formula	space group	case	functional	remark	highest optical phonon frequency at Γ [cm-1]	measured
BaSe3	Cmcm, No. 63	-	PET-OMat-S+D3(BJ) (machine-learned potential)	without LO-TO splitting	264	-
Ca2Pd3Zn	R-3m	-	MACE-MPA-0 (machine-learned potential)	without LO-TO splitting	214	-
Al2MoTi2	Amm2, No. 38	-	PET-OMAD-S (machine-learned potential)	without LO-TO splitting	309	-
Y2NiGe	Amm2	-	HSE06	without LO-TO splitting	209	-
InCdPSe	R3m, No. 160	-	LDA	without LO-TO splitting	312	-
Ga2O3	Pnma	-	PBEsol	without LO-TO splitting	771	Ga2O3 (beta, monoclinic, C2/m): highest zone-centre phonon 767.3 cm⁻¹ (293 K, polarized micro-Raman)
InNaSe2	P-3m1, No. 164	under biaxial strain of -3% in the (0001) plane	PBEsol	without LO-TO splitting	220	-
Ag5Pd	Cmmm, No. 65	under biaxial strain of +0.8% in the (100) plane	r2SCAN	without LO-TO splitting	170	-
IrRu2W	Ama2, No. 40	-	MACE-MPA-0 (machine-learned potential)	without LO-TO splitting	211	-
Ni2CuW	I-4m2, No. 119	-	PBEsol	without LO-TO splitting	264	-
Al3Cu2Ir	P-3m1, No. 164	-	PET-MAD-S 1.6 (machine-learned potential)	without LO-TO splitting	339	-
PbCa4O5	I4, No. 79	lattice parameters set to Sr4PbO5 values	r2SCAN	without LO-TO splitting	352	-
FeTi5	P4/mmm, No. 123	-	PBEsol	without LO-TO splitting	312	-
AlLaSe2	Pmn2_1, No. 31	-	HSE06	without LO-TO splitting	348	-
YHTeSe	Pm, No. 6	-	PET-MAD-S 1.6+D3(BJ) (machine-learned potential)	without LO-TO splitting	2364	-
Sr4GeSeI2	P2/m	-	optB88-vdW	without LO-TO splitting	169	-